Simulation summary

When rock-salt ScP (Fm-3m) is calculated with PBEsol, the volume per atom is 18.1 Å^3/atom. In the lab, it shows a volume of 18.74 Å³/atom (diffraction).
We ran MACE-MPA-0 (machine-learned potential) on Cd1 Co1 F4 (Cmmm) and found that its volume per atom is 14.3 Å^3/atom.
When In2 N1 P1 Sr4 (Amm2) is calculated with PET-OMat-S (machine-learned potential), the volume per atom is 30.7 Å^3/atom.
We ran PET-OMat-S+D3(BJ) (machine-learned potential) on 1T-tin diselenide (P-3m1) and found that its volume per atom is 25.7 Å^3/atom. As measured, it has a volume of 25.64 Å³/atom (diffraction).
We ran PBE on Pt4GeSi3 (Pm) and found that its volume per atom is 15.8 Å^3/atom.
When ordered PbTe0.5S0.5 (P4/mmm) is calculated with r2SCAN, the volume per atom is 30.9 Å^3/atom.
When 4H-silicon carbide (P6_3mc) is calculated with PBEsol, the volume per atom is 10.4 Å^3/atom. Experimentally, SiC (24-layer polytype, R3m) has a volume of 10.37 Å³/atom (diffraction).
When cubic perovskite barium titanate is calculated with CHGNet 0.3.0 (machine-learned potential), the volume per atom is 13.2 Å^3/atom. In the lab, BaTiO3 (Pm-3m) shows a volume of 12.87 Å³/atom (diffraction).